Simulation summary

MgGeO3 (magnesium metagermanate) (P21/m) (at 2 GPa) was studied in PET-MAD-S 1.6+D3(BJ) (machine-learned potential), where its average volume per atom equals 11 Å³/atom. Measurements on MgGeO3 (C2/c) at ambient pressure find a volume of 10.88 Å³/atom (293 K, diffraction). Ba2Mg2Sb2O (I4/mmm) was studied in N12, where its average volume per atom equals 26 Å³/atom. zincblende magnesium selenide (-1.5% biaxial strain in the (001) plane) was studied in HSE, where its average volume per atom equals 26 Å³/atom. lanthanum platinum tin silicide (LaPtSn2Si) (I4mm) was studied in AM05, where its average volume per atom equals 22 Å³/atom. Within vdW-DF3-opt2, Ta2MoS4Se2 (P3m1) is found to have an average volume per atom of 20 Å³/atom. Pd3Ni4 intermetallic (Imm2) (no spin) was studied in GGA-PBEsol, where its average volume per atom equals 12 Å³/atom. Na2Bi2O2SSe (P4mm) was studied in HSE06+D3, where its average volume per atom equals 19 Å³/atom. Within r²SCAN, Nb2SeS (Cm) is found to have an average volume per atom of 17 Å³/atom. Within r²SCAN, PdAlSn (P4mm) (at 4 GPa) is found to have an average volume per atom of 17 Å³/atom. Within HSE, Zn3Al2S5Se (R3) (+3% biaxial strain in the (0001) plane) is found to have an average volume per atom of 22 Å³/atom. Sc2CoCGe (C2/m) was studied in GGA-PBEsol, where its average volume per atom equals 14 Å³/atom. Y2Co2In (Immm) was studied in PET-OMat-S (machine-learned potential), where its average volume per atom equals 20 Å³/atom.